Calculated properties

PBE gives GeSb (space group Fm-3m) (remark: doubtful) a density of states at the Fermi level of 0.536 states/eV per atom.
LDA gives orthorhombic Mg₅ZnO₆ (space group Cmmm) (under 7.5 GPa pressure) a calculated smallest direct gap of 4.209 eV.
PBE predicts that rhombohedral PdHfO₃ (space group R3̄) (+2% [0001] uniaxial strain) has a volume of 13.0 Å³ per atom.
PBEsol predicts that tetragonal Fe₇IrMnNi₅ (space group P4mm) (remark: doubtful) has a calculated band gap of 0.00 eV.
PBE predicts that a two-dimensional (2D) nanosheet of Sn₃SSe₅ has a mean electron effective mass of 0.34 electron masses.
PBE predicts that tetragonal ordered Sn₀.₅Si₀.₅C (space group P4̄m2) has a static dielectric constant of 12.5.
LDA predicts that monoclinic MgZn₂S₃ (space group Cc) (sheared by +3.6% between the [001] and [010] axes) has a hole mass (harmonic mean over directions) of 0.467 m_e, an energy relative to the unstrained cell of 2.703 meV/atom and a shear stress of 1.219 GPa.
PBE predicts that cubic Ru₇Co (space group Im3̄m) (in the unit cell of Fe₇Co) has a net magnetic moment of 0.28 μB per atom.
r2SCAN gives orthorhombic zinc tin nitride (space group Pca2₁) a density of 6.449 g/cm³, a mean distance to the nearest neighbour of 2.029 Å, a lattice constant a of 5.846 Å, a lattice constant b of 6.800 Å and a lattice constant c of 5.496 Å.
Experiment gives Ge (Fd-3m) a highest zone-centre phonon of 300 cm⁻¹ (at room temperature, by Raman spectroscopy, on intrinsic Ge). PBEsol predicts that diamond-cubic germanium (remark: without LO-TO splitting) has a highest zone-center phonon frequency of 285 cm⁻¹.
GFN1-xTB (tight binding) predicts that orthorhombic B₅N₂P₃ (space group Imm2) has a lowest optical phonon at the zone centre (negative if imaginary) of 234.6 cm⁻¹.
PBE predicts that cubic ordered LiZn₀.₂₅Cd₀.₇₅As (space group P4̄3m) (under 4 GPa pressure) has a hole mass (harmonic mean over directions) of 0.076 m_e.
PBE gives tetragonal NaBiRu₂O₆ (space group P4mm) a density of 6.994 g/cm³, a mean distance to the nearest neighbour of 2.054 Å, a lattice constant a of 5.770 Å, a lattice constant c of 3.781 Å and a mean distance from the Ru site to its 6 nearest neighbours of 1.998 Å.
PBEsol gives orthorhombic Ba₃HfZr₂O₉ (space group Cmmm) a mean electron effective mass of 0.47 electron masses.
LDA gives orthorhombic SnZnSSe (space group Pmc2₁) a formation energy of -0.44 eV per atom.
Experiment gives unstrained La7Ni3 (P63mc) a volume of 28.83 Å³/atom (diffraction). MACE-MPA-0 (machine-learned potential) gives hexagonal La₇Ni₃ (space group P6₃mc) ((101̄0) in-plane biaxial strain of +2%) a volume of 29.2 Å³ per atom.
Experiment gives MnSi (phase not stated) a saturation moment per atom of 0.2 μB (helimagnet, moments aligned by field). SCAN predicts that cubic manganese monosilicide (space group F4̄3m) has a net magnetic moment of 1.50 μB per atom.
PBEsol predicts that rhombohedral Li₂TaSbO₆ (space group R3) has a volume of 10.6 Å³ per atom.
PBE gives orthorhombic IrCoAl₄ (space group Cmmm) (+1.5% [100] uniaxial strain) a density of states within about 0.2 eV of the Fermi level of 0.416 states/eV per atom.
LDA gives orthorhombic calcium iodide (space group Pnnm) a mean electron effective mass of 0.58 electron masses.
LAK predicts that orthorhombic ScPb₂NbO₆ (space group Amm2) ((001) in-plane biaxial strain of +1%) has an energy relative to the unstrained cell of 1.946 meV/atom and a mean in-plane stress, positive in tension of 2.398 GPa.
In the lab, unstrained TiGe2 (Fddd) shows a volume of 15.97 Å³/atom (diffraction). PBEsol gives C54 titanium digermanide (space group Fddd) ((001) in-plane biaxial strain of -1.5%) a volume of 15.1 Å³ per atom.
Experimentally, LiAsSe2 (Cc) has a band gap of 1.11 eV (powder). r²SCAN+rVV10 gives rhombohedral LiAsSe₂ (space group R3̄m) a calculated smallest direct gap of 1.379 eV.
HSEsol gives cubic barium aluminum niobate (space group Fm3̄m) a calculated smallest direct gap of 4.509 eV.
PBEsol predicts that a two-dimensional (2D) nanosheet of ordered PbS₀.₅Se₀.₅ (in-plane uniaxial ε = +2%, ⊥ shortest lattice translation, other dimensions kept constant) (remark: doubtful) has an energy relative to the unstrained cell of 2.623 meV/atom and a uniaxial stress, positive in tension of 0.883 N/m.
PBE gives rhombohedral CsO₃Br (space group R3m) a volume of 22.0 Å³ per atom.
PBEsol gives rhombohedral Zn₇S₄Se₃ (space group R3m) ((0001) in-plane biaxial strain of -0.75%) a calculated smallest direct gap of 1.386 eV.
r²SCAN+rVV10 gives rhombohedral rhenium hexachloride (space group R3̄) a net magnetic moment of 0.14 μB per atom.
PET-OMat-S (machine-learned potential) gives hexagonal manganese telluride (space group P6₃/mmc) (remark: not the ground state) a lowest optical phonon at the zone centre (negative if imaginary) of 105.4 cm⁻¹.
MACE-MPA-0+D3(BJ) (machine-learned potential) gives monoclinic ordered Mg₀.₅Zn₀.₅Cl₂ (space group C2/m) ((100) in-plane biaxial strain of +1.6%) a lowest optical phonon at the zone centre (negative if imaginary) of 87.98 cm⁻¹.
PET-OMat-S+D3(BJ) (machine-learned potential) gives InGaAs2 (space group Cm) a volume of 25.7 Å³ per atom.
In the lab, unstrained WSe2 (2H, P63/mmc) shows a smallest direct gap of 1.78 eV (single crystal, 117 K, A exciton series limit, n = 2 to 5, thickness above 200 nm, exciton absorption series). r2SCAN predicts that 2H-tungsten diselenide ((0001) in-plane biaxial strain of +1%) has a calculated smallest direct gap of 1.560 eV.